DFT results

## w-AlN, (11-20) plane strained biaxially by -2.4%
r2SCAN results
lattice constant a: 3.062 Å
lattice constant c: 4.856 Å
density: 3.384 g/cm³
mean distance to the nearest neighbour: 1.863 Å
shortest distance from Al to its first shell of neighbours: 1.863 Å
longest distance from Al to its first shell of neighbours: 1.875 Å
measured: unstrained AlN (P63mc): a = 3.112, c = 4.982 Å (300 K), density = 3.28 g/cm³ (substrate ceramic)

## TiNbWAl (P4mm), at 2.5 GPa
r2SCAN results
lattice constant a: 3.262 Å
lattice constant c: 6.100 Å
density: 8.994 g/cm³
mean distance to the nearest neighbour: 2.744 Å
shortest distance from Al to its first shell of neighbours: 2.778 Å
longest distance from Al to its first shell of neighbours: 3.262 Å

## AuCu<sub>2</sub>SbS<sub>4</sub> (I-42m, tetragonal), -1% [001] uniaxial strain
r2SCAN results
lattice constant a: 5.549 Å
lattice constant c: 10.71 Å
density: 5.782 g/cm³
mean distance to the nearest neighbour: 2.337 Å
shortest distance from Au to its first shell of neighbours: 2.494 Å
longest distance from Au to its first shell of neighbours: 2.494 Å

## In5NAs4 (Imm2)
r2SCAN results
lattice constant a: 4.153 Å
lattice constant b: 20.99 Å
lattice constant c: 5.819 Å
density: 5.812 g/cm³
mean distance to the nearest neighbour: 2.458 Å
mean distance from In to its nearest neighbour: 2.386 Å

## Hg2Zn2STe3 (Pm), at 4 GPa
r2SCAN results
lattice constant a: 7.275 Å
lattice constant b: 4.238 Å
lattice constant c: 7.477 Å
density: 7.184 g/cm³
mean distance to the nearest neighbour: 2.524 Å
shortest distance from S to its first shell of neighbours: 2.357 Å

## Au<sub>2</sub>AgZn intermetallic (P4/mmm, tetragonal), external pressure of 6 GPa
r2SCAN results
remark: doubtful: two programs disagree under PBEsol
lattice constant a: 2.972 Å
lattice constant c: 7.171 Å

## wurtzite SiGe (P63mc)
HSE06 results
lattice constant a: 3.910 Å
lattice constant c: 6.454 Å
density: 3.914 g/cm³
mean distance to the nearest neighbour: 2.399 Å
shortest distance from Si to its first shell of neighbours: 2.399 Å
longest distance from Si to its first shell of neighbours: 2.416 Å

## CeMnGe (P4/nmm)
PBEsol results
lattice constant a: 4.170 Å
lattice constant c: 6.418 Å
density: 7.965 g/cm³
mean distance to the nearest neighbour: 2.563 Å
mean distance from Ge to its 4 nearest neighbours: 2.432 Å

## PbSnTe<sub>2</sub> (lead tin telluride) (R3m, rhombohedral), +1.2% [1-100] uniaxial strain
HSE06 results
lattice constant a: 4.481 Å
lattice constant c: 24.43 Å
density: 6.870 g/cm³
mean distance to the nearest neighbour: 3.061 Å
shortest distance from Te to its first shell of neighbours: 3.028 Å
longest distance from Te to its first shell of neighbours: 3.393 Å

## SrCuBi intermetallic (P6<sub>3</sub>/mmc, hexagonal)
r2SCAN results
lattice constant a: 4.631 Å
lattice constant c: 8.947 Å
density: 7.197 g/cm³
mean distance to the nearest neighbour: 2.945 Å
measured: a = 4.62, c = 8.84 Å (single crystal, single-crystal X-ray photographs)

## zinc-blende GaSb, (111) plane strained biaxially by +2.4%
r2SCAN results
lattice constant a: 6.212 Å
density: 5.311 g/cm³
mean distance to the nearest neighbour: 2.660 Å
shortest distance from Ga to its first shell of neighbours: 2.660 Å
longest distance from Ga to its first shell of neighbours: 2.700 Å
strain normal to the (111) plane: -1.021 %
measured: unstrained GaSb (cubic, F-43m): a = 6.094 Å (298 K); unstrained GaSb (zincblende, F-43m): density = 5610 kg/m³ (298 K)

## MgTaIr<sub>2</sub> intermetallic (Pmmm, orthorhombic)
PBEsol results
lattice constant a: 2.948 Å
lattice constant b: 3.468 Å
lattice constant c: 5.996 Å
density: 15.98 g/cm³
mean distance to the nearest neighbour: 2.721 Å

## monoclinic ZrO2 (P21/c), at 10 GPa
r2SCAN results
lattice constant a: 5.018 Å
lattice constant b: 5.229 Å
lattice constant c: 5.107 Å
density: 6.162 g/cm³
mean distance to the nearest neighbour: 2.054 Å
shortest distance from O to its first shell of neighbours: 2.024 Å
measured: ZrO2 (P21/c): a = 5.147, b = 5.205, c = 5.319 Å (powder XRD, on the paper's own axes); ZrO2 (baddeleyite, P21/c) at ambient pressure: density = 5.89 g/cm³ (specific gravity)

## rock-salt TlBr
r2SCAN results
lattice constant a: 6.686 Å
density: 6.319 g/cm³
mean distance to the nearest neighbour: 3.343 Å
mean distance from Tl to its 6 nearest neighbours: 3.343 Å
measured: TlBr (CsCl type, Pm-3m): density = 7.56 g/cm³; TlBr (Fm-3m): a = 6.56 Å (film)

## MgZn<sub>2</sub>N<sub>2</sub> (magnesium zinc nitride) (P-3m1, trigonal), (0001) plane strained biaxially by +2%
r2SCAN results
lattice constant a: 3.377 Å
lattice constant c: 5.627 Å
density: 5.470 g/cm³
mean distance to the nearest neighbour: 2.111 Å
shortest distance from Zn to its first shell of neighbours: 2.049 Å
longest distance from Zn to its first shell of neighbours: 2.049 Å

## AlBP<sub>2</sub> (Pmn2<sub>1</sub>, orthorhombic), +1.5% [100] uniaxial strain
r2SCAN results
lattice constant a: 3.522 Å
lattice constant b: 6.294 Å
lattice constant c: 5.731 Å
density: 2.607 g/cm³
mean distance to the nearest neighbour: 2.076 Å
shortest distance from B to its first shell of neighbours: 1.973 Å

## Ba2MgIn3 (Cm)
r2SCAN results
lattice constant a: 12.29 Å
lattice constant b: 5.233 Å
lattice constant c: 8.632 Å
density: 5.384 g/cm³
mean distance to the nearest neighbour: 3.210 Å
β of the conventional cell: 134.4 °

## Ta<sub>2</sub>V<sub>3</sub> intermetallic (Fmmm, orthorhombic), external pressure of 4 GPa
r2SCAN results
lattice constant a: 3.154 Å
lattice constant b: 4.515 Å
lattice constant c: 21.02 Å
density: 11.43 g/cm³
mean distance to the nearest neighbour: 2.538 Å
shortest distance from Ta to its first shell of neighbours: 2.680 Å

## LaLuAg2Cu2Zn6 (Imm2), -0.8% biaxial strain in the (010) plane
r2SCAN results
lattice constant a: 5.183 Å
lattice constant b: 8.661 Å
lattice constant c: 9.114 Å
density: 8.515 g/cm³
mean distance to the nearest neighbour: 2.633 Å
shortest distance from Lu to its first shell of neighbours: 2.921 Å

## Ti<sub>2</sub>HgI<sub>2</sub>Br<sub>2</sub> (C2/m, monoclinic)
r2SCAN results
lattice constant a: 19.14 Å
lattice constant b: 3.598 Å
lattice constant c: 6.352 Å
density: 5.423 g/cm³
mean distance to the nearest neighbour: 2.826 Å
β of the conventional cell: 96.45 °

## MgLaAgGe<sub>2</sub> (magnesium lanthanum silver germanide) (F222, orthorhombic)
r2SCAN results
lattice constant a: 6.134 Å
lattice constant b: 6.128 Å
lattice constant c: 11.44 Å
density: 6.429 g/cm³
mean distance to the nearest neighbour: 2.743 Å
mean distance from Ge to its 5 nearest neighbours: 2.660 Å

## Sn2As2Te5 (P-3m1), -2% biaxial strain in the (0001) plane
r²SCAN+rVV10 results
lattice constant a: 4.143 Å
lattice constant c: 17.70 Å
density: 6.472 g/cm³
mean distance to the nearest neighbour: 2.954 Å
shortest distance from Te to its first shell of neighbours: 2.820 Å
longest distance from Te to its first shell of neighbours: 3.111 Å

## BiRhI<sub>6</sub> (bismuth rhodium iodide) (C2, monoclinic), -2.25% [100] uniaxial strain
r²SCAN+D3(BJ) results
lattice constant a: 7.144 Å
lattice constant b: 12.75 Å
lattice constant c: 7.132 Å
density: 5.804 g/cm³
mean distance to the nearest neighbour: 2.742 Å
shortest distance from I to its first shell of neighbours: 2.690 Å

## Mg2Hg4Se5S (Cm), +1.5% biaxial strain in the (100) plane
HSE06 results
lattice constant a: 7.290 Å
lattice constant b: 13.03 Å
lattice constant c: 7.110 Å
density: 6.285 g/cm³
mean distance to the nearest neighbour: 2.576 Å
shortest distance from Se to its first shell of neighbours: 2.578 Å

## MoNi5 (P4/mmm)
r2SCAN results
lattice constant a: 2.534 Å
density: 9.484 g/cm³
mean distance to the nearest neighbour: 2.468 Å
mean distance from Mo to its 12 nearest neighbours: 2.608 Å

## EuC<sub>2</sub> (europium carbide) (I4/mmm, tetragonal), (001) plane strained biaxially by +3%
PBEsol results
lattice constant a: 3.924 Å
lattice constant c: 6.418 Å
density: 5.916 g/cm³
mean distance to the nearest neighbour: 1.708 Å
shortest distance from Eu to its first shell of neighbours: 2.571 Å
longest distance from Eu to its first shell of neighbours: 2.847 Å

## alpha-SnSe (Pnma), +0.8% uniaxial strain along [100]
r²SCAN+rVV10 results
lattice constant a: 11.67 Å
lattice constant b: 4.128 Å
lattice constant c: 4.552 Å
density: 5.987 g/cm³
mean distance to the nearest neighbour: 2.753 Å
shortest distance from Se to its first shell of neighbours: 2.753 Å
measured: SnSe (orthorhombic Pnma layered): a = 11.518, b = 4.162, c = 4.444 Å (295 K, Pnma setting, X-ray diffraction, on the paper's own axes); unstrained SnSe (Pnma): density = 6.13 g/cm³

## Rb<sub>2</sub>NaCaF<sub>6</sub> (rubidium sodium calcium fluoride) (Fm-3m, cubic), external pressure of 6 GPa
r2SCAN results
lattice constant a: 8.505 Å
density: 3.757 g/cm³
mean distance to the nearest neighbour: 2.288 Å

## beta-Ga<sub>2</sub>O<sub>3</sub> (C2/m, monoclinic), -2% [010] uniaxial strain
r2SCAN results
lattice constant a: 12.38 Å
lattice constant b: 2.978 Å
lattice constant c: 5.807 Å
density: 5.981 g/cm³
mean distance to the nearest neighbour: 1.858 Å
shortest distance from O to its first shell of neighbours: 1.830 Å
measured: Ga2O3 (C2/m): a = 4.982, c = 13.433 Å (298 K, on the paper's own axes); unstrained Ga2O3 (β, C2/m): density = 5.88 g/cm³ (X-ray density)

## SnFBr (C2/m), at 8 GPa
rVV10 results
lattice constant a: 5.683 Å
lattice constant b: 5.683 Å
lattice constant c: 7.245 Å
density: 6.178 g/cm³
change in volume: -13.93 %

## ordered HgGe<sub>0.5</sub>Si<sub>0.5</sub>As<sub>2</sub> (I-4, tetragonal), -1% [001] uniaxial strain
r2SCAN results
lattice constant a: 5.962 Å
lattice constant c: 11.10 Å
density: 6.745 g/cm³
mean distance to the nearest neighbour: 2.450 Å
shortest distance from Ge to its first shell of neighbours: 2.451 Å
longest distance from Ge to its first shell of neighbours: 2.451 Å

## Ga2AlN3 (I-4m2), at 7.5 GPa
r2SCAN results
lattice constant a: 3.121 Å
lattice constant c: 13.19 Å
density: 5.388 g/cm³
mean distance to the nearest neighbour: 1.899 Å
shortest distance from Al to its first shell of neighbours: 1.872 Å
longest distance from Al to its first shell of neighbours: 1.872 Å